DFT results

AuZnSb [P6_3mc] (+3% (0001) biaxial strain) was studied in DFT-PBEsol, where its unit-cell parameter a equals 4.441 Å, its c equals 7.772 Å, its crystal density equals 9.609 g cm⁻³, its avg. NN distance r_NN equals 2.640 Å, its minimum distance from Zn to its nearest neighbors equals 2.599 Å and its longest Zn–X distance (X = first-shell neighbor) equals 2.599 Å. Hf2Al2O7 [C2/m] was studied in DFT-r2SCAN, where its unit-cell parameter a equals 7.511 Å, its b-axis lattice constant equals 7.253 Å, its c equals 5.217 Å, its crystal density equals 6.407 g cm⁻³, its avg. NN distance r_NN equals 1.805 Å and its lattice angle β of the conventional cell equals 107.5 °. Within DFT-HSE06, AgAuZnSiS4 [I-4] (+1% biaxial strain in the (001) plane) is found to have a unit-cell parameter a of 5.352 Å, a c of 11.70 Å, a crystal density of 5.217 g cm⁻³, an avg. NN distance r_NN of 2.272 Å, a minimum distance from S to its nearest neighbors of 2.143 Å and a longest S–X distance (X = first-shell neighbor) of 2.551 Å. InSnBa2 [Cm] was studied in DFT-r2SCAN, where its unit-cell parameter a equals 8.353 Å, its b-axis lattice constant equals 4.823 Å, its c equals 9.768 Å, its crystal density equals 4.473 g cm⁻³, its avg. NN distance r_NN equals 3.198 Å and its lattice angle β of the conventional cell equals 106.5 °. Within DFT-r2SCAN, RuCo [R-3m] (under an applied pressure of 9 GPa) is found to have a unit-cell parameter a of 2.560 Å, a c of 12.31 Å, a crystal density of 11.40 g cm⁻³, an avg. NN distance r_NN of 2.529 Å and a mean distance between the ruthenium site and the 12 closest atoms of 2.545 Å. YScN2 [C2] (+1% biaxial strain in the (010) plane) was studied in DFT-r2SCAN, where its unit-cell parameter a equals 5.837 Å, its b-axis lattice constant equals 9.955 Å, its c equals 5.832 Å, its crystal density equals 5.053 g cm⁻³, its avg. NN distance r_NN equals 2.301 Å and its minimum distance from Y to its nearest neighbors equals 2.357 Å. Within DFT-r2SCAN, Zn2Mg2HgSeTe4 [Cm] (+2% (010) biaxial strain) is found to have a unit-cell parameter a of 36.84 Å, a b-axis lattice constant of 4.349 Å, a c of 7.838 Å, a crystal density of 5.138 g cm⁻³, an avg. NN distance r_NN of 2.677 Å and a minimum distance from Mg to its nearest neighbors of 2.585 Å. Within DFT-r2SCAN, Cs4Mg2Cd2Sb3As [Fmm2] (at 1.5 GPa) is found to have a unit-cell parameter a of 9.553 Å, a b-axis lattice constant of 9.591 Å, a c of 17.50 Å, a crystal density of 5.160 g cm⁻³, an avg. NN distance r_NN of 3.119 Å and a minimum distance from Sb to its nearest neighbors of 2.906 Å. Within DFT-HSE06, Ga3In3AsP5 [Pm] is found to have a unit-cell parameter a of 6.952 Å, a b-axis lattice constant of 12.20 Å, a c of 6.952 Å, a crystal density of 4.411 g cm⁻³, an avg. NN distance r_NN of 2.426 Å and a lattice angle β of the conventional cell of 90.77 °. RuRb3H6 [Fm-3m] (under an applied pressure of 3 GPa) was studied in DFT-r2SCAN, where its unit-cell parameter a equals 8.503 Å, its crystal density equals 3.928 g cm⁻³, its avg. NN distance r_NN equals 2.052 Å and its mean distance between the ruthenium site and the 6 closest atoms equals 1.700 Å. H6VO3F3 [R3m] was studied in DFT-PBEsol, where its unit-cell parameter a equals 7.074 Å, its c equals 8.460 Å, its crystal density equals 2.201 g cm⁻³, its avg. NN distance r_NN equals 1.202 Å, its minimum distance from H to its nearest neighbors equals 1.009 Å and its longest H–X distance (X = first-shell neighbor) equals 1.009 Å. NbLaSr2O6 [C2/m] was studied in DFT-HSE06, where its unit-cell parameter a equals 10.18 Å, its b-axis lattice constant equals 5.965 Å, its c equals 5.996 Å, its crystal density equals 5.537 g cm⁻³, its avg. NN distance r_NN equals 2.135 Å and its lattice angle β of the conventional cell equals 124.1 °. C6H8N2O2 [P21/c] (-2% biaxial strain in the (010) plane) was studied in HSE06+D3, where its unit-cell parameter a equals 4.009 Å, its b-axis lattice constant equals 8.947 Å, its c equals 8.609 Å, its crystal density equals 1.546 g cm⁻³, its avg. NN distance r_NN equals 1.161 Å and its minimum distance from O to its nearest neighbors equals 1.286 Å. When C6H8N2O2 (P21/c) is measured, a = 3.997, b = 8.918, c = 8.925 Å (single crystal, 173 K, single-crystal X-ray diffraction, on the paper's own axes). Within DFT-r2SCAN, Bi3Sb2Te2 [C2/m] is found to have a unit-cell parameter a of 15.76 Å, a b-axis lattice constant of 4.477 Å, a c of 7.539 Å, a crystal density of 7.485 g cm⁻³, an avg. NN distance r_NN of 3.004 Å and a lattice angle β of the conventional cell of 110.2 °. BiScSr2O6 [Fm-3m] was studied in DFT-HSE06, where its unit-cell parameter a equals 8.236 Å, its crystal density equals 6.245 g cm⁻³ and its avg. NN distance r_NN equals 2.226 Å. TiZrSe2S2 [P2/m] (+1.5% (100) biaxial strain) was studied in HSE06+D3, where its unit-cell parameter a equals 6.072 Å, its b-axis lattice constant equals 3.653 Å, its c equals 6.314 Å, its crystal density equals 4.285 g cm⁻³, its avg. NN distance r_NN equals 2.502 Å and its minimum distance from Se to its nearest neighbors equals 2.570 Å.